According to LDA, ordered OsGe0.25Si0.75 (space group R3) (biaxially strained by -3% in the (11-20) plane) (remark: doubtful: the gap is so narrow that the bands may be inverted) has a hole eff. mass (directional harmonic avg.) of 1.155 m_0.
According to PBE, BiIn2GaO6 (space group R3) has an elastic stiffness c13 of 101.0 GPa, an elastic stiffness c33 of 186.1 GPa, an elastic stiffness c44 of 49.73 GPa, a Hill-averaged Poisson ratio of 0.341, a polycrystalline P-wave velocity of 5.343 km s⁻¹ and a shear sound speed (polycrystalline) of 2.624 km s⁻¹.
According to PBE, Y2MnCoPb2 (space group P-4m2) has a net magnetic moment μ of 0.7 μB per atom.
According to PET-OMAD-S (machine-learned potential), ordered InP0.5As0.5 (space group P-4m2) (remark: without LO-TO splitting) has a top zone-centre optical mode of 297 cm⁻¹.
At the PBE level, TiVO4 (space group I-4m2) (biaxially strained by +1.2% in the (001) plane) shows a DOS near EF (about ±0.2 eV) of 0.555 states/eV per atom, a spin polarisation in the vicinity of the Fermi level of 94.83 %, a max. atomic spin moment ms of 0.973 μB, an energy relative to the unstrained structure of 2.582 meV/atom and an average of the two in-plane principal stresses (tension taken as positive) of 3.281 GPa.
At the LAK level, Cd2BiTaO6 (space group R-3) (biaxially strained by -1% in the (0001) plane) (remark: doubtful) shows a hole eff. mass (directional harmonic avg.) of 0.725 m_0.
At the PET-MAD-S 1.6 (machine-learned potential) level, TiVCN (space group P4/mmm) (same cell size and shape as TiNbCN) shows a lowest q = 0 optical phonon frequency ν_opt (minus sign if imaginary) of 127.7 cm⁻¹.
At the PBE level, Bi3V3N8 (space group Pm) (under uniaxial strain of -1.2% in the [100] direction) shows a hole eff. mass (directional harmonic avg.) of 0.769 m_0, an energy relative to the unstrained structure of 0.475 meV/atom and a uniaxial stress (+ tensile, − compressive) of -0.557 GPa.
At the PBE level, ordered Ge0.9Si0.1 (space group R3m) (biaxially strained by -1.5% in the (10-10) plane) shows an ε⊥ (normal to the (10-10) plane) of 0.690 %.
According to PBE, Fe3RhCo2 (space group Pmma) has a formation enthalpy of 0.0 eV/atom.
Measurements on GaNbO4 (C2) find a volume of 12.59 Å³/atom (diffraction). At the MACE-MPA-0 (machine-learned potential) level, gallium niobate (GaNbO4) (space group Cmmm) shows an average volume per atom of 11 Å3/atom.
According to PBEsol, a free-standing 2D crystal of Pt3SSe5 (remark: doubtful) has a hole eff. mass (directional harmonic avg.) of 3.506 m_0.
At the PBEsol level, GaAlAs2 (space group P3m1) (P3m1 order with 17% unlike pairs) shows a unit-cell edge length a of 3.999 Å, a length of lattice vector c of 19.76 Å, a calculated density of 4.489 g/cc and a ⟨dNN⟩ of 2.453 Å.
At the PBEsol level, ordered In0.5Al1.5O3 (space group R-3) (R3 ordering, 12% unlike pairs) shows a formation enthalpy of -2.7 eV/atom.
At the PBE level, GeSiCSn (space group P3m1) shows a DOS near EF (about ±0.2 eV) of 0.179 states/eV per atom.
According to rVV10, TaSn4S10 (space group P-3m1) (+0.8% uniaxial strain along [1-100]) has a unit-cell edge length a of 3.695 Å, a length of lattice vector c of 29.27 Å, a calculated density of 4.709 g/cc, a ⟨dNN⟩ of 2.594 Å, a smallest first-neighbour distance of sulfur of 2.552 Å and a first-shell S bond distance (max.) of 2.617 Å.
At the LDA level, tin selenide (SnSe) (space group P42/mmc) (same cell size and shape as PtSe) (remark: doubtful) shows a DOS near EF (about ±0.2 eV) of 0.477 states/eV per atom.
According to PBEsol, ordered Ba0.5Ca0.5Sb2 (space group Pm) (biaxially strained by -3% in the (100) plane) has a unit-cell edge length a of 4.888 Å, a lattice parameter b of 4.189 Å, a length of lattice vector c of 8.990 Å, a calculated density of 6.144 g/cc, a ⟨dNN⟩ of 3.063 Å and a smallest first-neighbour distance of antimony of 2.912 Å.
According to LDA, Ag3Cu3Sn2 (space group Pmm2) (biaxially strained by -0.5% in the (001) plane) has an average volume per atom of 16 Å3/atom.
At the PBEsol level, perovskite-type GdRh3B (under uniaxial strain of -1.2% in the [001] direction) shows a calculated density of 11.04 g/cc, a ⟨dNN⟩ of 2.244 Å, a smallest first-neighbour distance of rhodium of 2.057 Å, a first-shell Rh bond distance (max.) of 2.088 Å and a strain averaged over the two transverse directions of 0.299 %.
At the HSE03 level, ordered ZnS0.5Se0.25Te0.25 (space group P1) (P1 ordering, 58% unlike pairs) shows a calculated band gap Eg of 1.6 eV.
At the PBE level, a free-standing 2D crystal of BiSbTe3 (+3% in-plane biaxial strain) shows a calculated band gap Eg of 0.5 eV.
At the rev-vdW-DF2 level, WPCl (space group P-6m2) shows a DOS near EF (about ±0.2 eV) of 0.670 states/eV per atom.
At the PBEsol level, ZrAl2 (space group Fd-3m) shows a polycrystalline P-wave velocity of 7.357 km s⁻¹, a shear sound speed (polycrystalline) of 4.602 km s⁻¹ and a ΘD (elastic) of 582.9 K.
At the LDA level, ordered SnS0.5Se0.5 (space group R-3m) shows a formation enthalpy of -0.5 eV/atom.
According to rev-vdW-DF2, PdTeSe (space group P3m1) (biaxially strained by -2% in the (11-20) plane) has an average volume per atom of 22 Å3/atom.
According to PBEsol, PbGe (space group F-43m) (under uniaxial strain of -1.6% in the [111] direction) has an average volume per atom of 31 Å3/atom.
At the PET-OMat-S (machine-learned potential) level, tin disulfide (SnS2) (space group Fd-3m) shows an average volume per atom of 24 Å3/atom.
According to PET-OMat-S (machine-learned potential), CdCrS2 (space group R3m) (remark: without LO-TO splitting) has a top zone-centre optical mode of 286 cm⁻¹.
According to LDA, B6N5Sb (space group P-62m) has an average volume per atom of 11 Å3/atom.
According to PBE+D3(BJ), SnZnO2 (space group P4mm) has a unit-cell edge length a of 3.912 Å, a length of lattice vector c of 16.69 Å, a calculated density of 5.620 g/cc, a ⟨dNN⟩ of 2.105 Å, a smallest first-neighbour distance of zinc of 1.991 Å and a first-shell Zn bond distance (max.) of 2.031 Å.
Experiment gives unstrained AlSb (F-43m) a band gap of 1.63 eV (300 K). According to HSE06@PBE, aluminum antimonide (AlSb) (biaxially strained by +1% in the (111) plane) has a calculated band gap Eg of 1.6 eV.